Rb₂AuH₅ (space group No. 107), +3.6% biaxial strain parallel to (001); PBEsol+D3(BJ); calculated minimum direct band gap: 1.631 eV
Ag₂O₃ (space group No. 43), +3% uniaxial strain parallel to [001]; DFT (r2SCAN); atomic volume: 13 Å³/atom; vs measured: unstrained Ag2O3 (Fdd2): volume = 12.36 Å³/atom (diffraction)